| crystal | symmetry | case | method | remark | result | experimental value |
|---|---|---|---|---|---|---|
| potassium stannate (K₂SnO₃) | Pnma | neutral tin vacancy, pure-element reservoirs, 24-atom supercell | DFT (PBEsol) | - | formation energy 8.00 eV | - |
| (001) GeSiO₄ surface | C2 | t_film = 6.3 Å | HSE06@PBE | - | ionization potential 9.42 eV | - |
| gallium(II) selenide (GaSe) | - | gallium-site tin in a sheet, 1 of 18 replaced | PBEsol+D3 | doubtful: the moment doesn't fit the electron count, so bands are partly filled on this k-mesh | calculated widest gap near the Fermi level 1.315 eV; calculated gap between filled and empty levels 0.000 eV | - |
| (101̄0) IrRu surface | P3̄m1 | t_film = 7.0 Å | DFT (PBEsol) | - | mean distance to the nearest neighbour 2.588 Å; distance between the film's outermost nuclei 5.212 Å; shortest distance between two atoms 2.559 Å | - |
| Sn₄Cu₃Au | C2/m | - | PET-OMat-S (machine-learned potential) | - | formation energy -0.07 eV per atom | - |
| LaSnPb2 | P4/mmm | - | DFT (PBE) | - | volume 29.9 Å³ per atom | - |
| (110) AlCuCo surface | F4̄3m | t_film = 5.8 Å | DFT (PBEsol) | - | work function 4.78 eV | - |
| Sn4SeSO6 | R3m | - | r2SCAN meta-GGA | - | formation energy -1.34 eV per atom | - |
| (010) SnZnAsP surface | Cc | t_film = 8.1 Å | DFT-LDA | - | ionization potential 5.22 eV | - |
| (112̄0) KO₃Br surface | R3m | t_film = 9.1 Å | DFT (PBEsol) | - | calculated smallest direct gap 4.174 eV | - |
| AlIn₂N₃ | Cmc2₁ | - | HSE06@PBE | - | calculated smallest direct gap 2.001 eV | - |
| Cu₂Ru₄Ta₃Ti₃ | P3̄m1 | neutral titanium vacancy (8-fold site), pure-element reservoirs, 36-atom supercell | PET-OMat-S (machine-learned potential) | - | formation energy 2.29 eV | - |
| (001) rock-salt yttrium mononitride surface | Fm3̄m | t_film = 7.3 Å | HSE06@PBE | - | calculated smallest direct gap 1.439 eV | bulk YN (Fm-3m): smallest direct gap 1.45 eV (powder, optical absorption edge) |
| HfTaMoSi6 | P2 | Pb substituting for Ta, 1 in 4 | DFT (PBE) | doubtful: it includes the strain energy of another functional's geometry | substitution energy 6.15 eV | - |
| (001) alpha-cristobalite silicon dioxide surface | P4₁2₁2 | t_film = 8.7 Å | DFT-LDA | - | surface energy 2.35 J/m² | SiO2 (amorphous): mean surface energy 0.26 J/m² (296 K, total surface energy (enthalpy), heat of solution) |
| zinc(II) oxide (ZnO) | - | (101̄0) surface plane, t_film = 8.5 Å | DFT (PBEsol) | - | calculated smallest direct gap 1.254 eV | bulk ZnO (P63mc): band gap 3.2 eV (300 K) |
| ZnCu₃Mg₂ | R3̄m | neutral copper vacancy, simulation box of 24 atoms | DFT (PBE) | doubtful: the average over energy may be far from the value at the Fermi level itself, and can even change the other way | density of states within about 0.4 eV of the Fermi level 0.383 states/eV per atom | - |
| CoPtNi2Si4 | P21/m | - | DFT (PBE) | - | mean distance from Pt to its 10 nearest neighbours 2.589 Å | - |
| Nb₂BiSbS₄ | P3̄m1 | sulfur-site chlorine (site 2 of 2), 1 of 16 replaced | DFT (PBE) | - | lattice constant a 3.379 Å; lattice constant c 17.62 Å; mean distance from the doped site to its 3 nearest neighbours 2.549 Å; change in volume per atom 0.596 % | - |
| zircon-type hafnium orthosilicate | - | - | DFT (PBE) | - | volume 11.0 Å³ per atom | volume 10.73 Å³/atom (diffraction) |
| InZr₂C MAX phase | - | indium-site tin, 1 of 8 replaced | r2SCAN meta-GGA | - | lattice constant a 3.365 Å; lattice constant c 14.98 Å; mean distance from the doped site to its 12 nearest neighbours 3.264 Å; change in volume per atom -0.251 % | - |
| hexagonal close-packed yttrium | - | - | DFT (PBEsol) | - | lattice constant a 3.594 Å; lattice constant c 5.589 Å; density 4.724 g/cm³; mean distance to the nearest neighbour 3.480 Å; shortest distance between two atoms 3.480 Å | a = 3.648, c = 5.732 Å (α-Y, Mg type), density 4469 kg/m³, or 4.469 g/cm³ (293 K) |
| (010) orthorhombic nickel germanide surface | - | t_film = 3.5 Å | DFT (PBE) | - | density of states within about 0.4 eV of the Fermi level 0.665 states/eV per atom | - |
| (112̄0) MgBeO₂ surface | P3m1 | t_film = 4.5 Å | HSE06@PBE | - | electron affinity 1.93 eV | - |
| Mg5ZnS2Se3Te | Pm | - | DFT (PBEsol) | - | formation energy -1.09 eV per atom | - |
| TaTiC₂ | Pmmn | - | DFT (PBEsol) | - | density of states within about 0.4 eV of the Fermi level 0.298 states/eV per atom | - |
| Ge₉Sn₂C | Cm | - | LAK | doubtful: it includes the strain energy of another functional's geometry | formation energy 0.26 eV per atom | - |
| indium(III) nitride (InN) | - | (101̄0) surface plane, t_film = 6.1 Å | HSEsol | - | electron affinity 4.41 eV | InN (P63mc): electron affinity 5.7 eV |
| (0001) β-silicon nitride surface | - | t_film = 4.4 Å | HSEsol | - | electron affinity 4.25 eV | Si3N4 (amorphous): electron affinity 2.1 eV |
| In₆TeSe₃S₂ | - | atomically thin sheet | PBE+D4 | - | calculated widest gap near the Fermi level 1.681 eV; calculated gap between filled and empty levels 1.681 eV | - |
| (010) GaAl₂Li₃O₆ surface | C2/m | t_film = 12.8 Å | r2SCAN+D4 | - | ionization potential 6.22 eV | - |
| AlCu₂ScO₄ | P3̄m1 | neutral oxygen vacancy (next to 1 Cu and 3 Sc), pure-element reservoirs, 32-atom supercell | MACE-MPA-0 (machine-learned potential) | - | formation energy 5.84 eV | - |